Simulation summary

1. HgInN3O6 (No. 146): PBEsol hole conductivity effective mass (directional harmonic mean) 1.466 m₀
2. orthorhombic tridymite (SiO2) (No. 20), -2% strain applied along the [100] axis: HSE06 calculated smallest direct gap 7.459 eV; vs measured: unstrained SiO2 (P42/mnm): optical gap 8.75 eV (single crystal, 290 K, optical absorption threshold)
3. Zr3Pt4Sb2As2 (No. 121): B1WC calculated bandgap energy 1.18 eV
4. ordered In0.75Ga0.25P (No. 166), pressurized to 1.5 GPa: PBEsol calculated bandgap energy 0.00 eV; vs measured: In0.75Ga0.25P (P63mc): band gap 1.6 eV (nanostructure, 10 K, photoluminescence assigned to band-to-band emission)
5. Ti-Ru-Rh-Al compound TiRuRhAl (No. 216), -2.4% biaxial strain parallel to (110): TPSS N(E) within ~0.2 eV of EF 0.054 states/eV per atom
6. LaCr2Si2 (lanthanum chromium silicide) (No. 139), +1.6% strain applied along the [110] axis: PBEsol+DMFT calculated bandgap energy 0.00 eV
7. C18H16N4O2 (P-1), at 4 GPa: LDA calculated bandgap energy 1.42 eV
8. Ir-Ni compound Ir7Ni2 (No. 162): HSE06 heat of formation 0.10 eV per atom
9. La2Mo2Al2C (lanthanum molybdenum aluminum carbide) (No. 12): MACE-MPA-0 (machine-learned potential) wavenumber of the lowest-lying optical phonon at the Brillouin zone centre (negative if imaginary) 91.41 cm⁻¹
10. Ta7Co6 (R-3m), +3% uniaxial strain along [0001]: r2SCAN cell volume per atom 14.3 Å³/atom
11. C5H4F2OS2 (No. 15), +1.5% biaxial strain parallel to (100): RS-DDH calculated bandgap energy 6.41 eV
12. Ba2YNbO6 (Fm-3m), +0.8% biaxial strain in the (001) plane: r2SCAN (remark: without LO-TO splitting) ω_max(Γ) 796 cm⁻¹; vs measured: unstrained Ba2YNbO6 (Fm-3m): highest zone-centre phonon 806 cm⁻¹ (powder, Raman)
13. BaLuCuS2Se (No. 63), same cell size and shape as BaLaCuS2Se: SCAN0 calculated smallest direct gap 3.097 eV
14. Pt-Al compound Pt2Al3 (No. 164), +2% strain along [11-20], no Poisson relaxation: HSE12s N(E) within ~0.2 eV of EF 0.158 states/eV per atom
15. V5Se4 (vanadium selenide) (No. 87), +1.5% biaxial strain parallel to (001): PBEsol (remark: doubtful: the average over energy may be far from the value at the Fermi level itself, and can even change the other way) N(E) within ~0.2 eV of EF 0.692 states/eV per atom
16. CaIn2S4 (calcium indium sulfide) (No. 97): G0W0+BSE n_BSE(589 nm) 2.514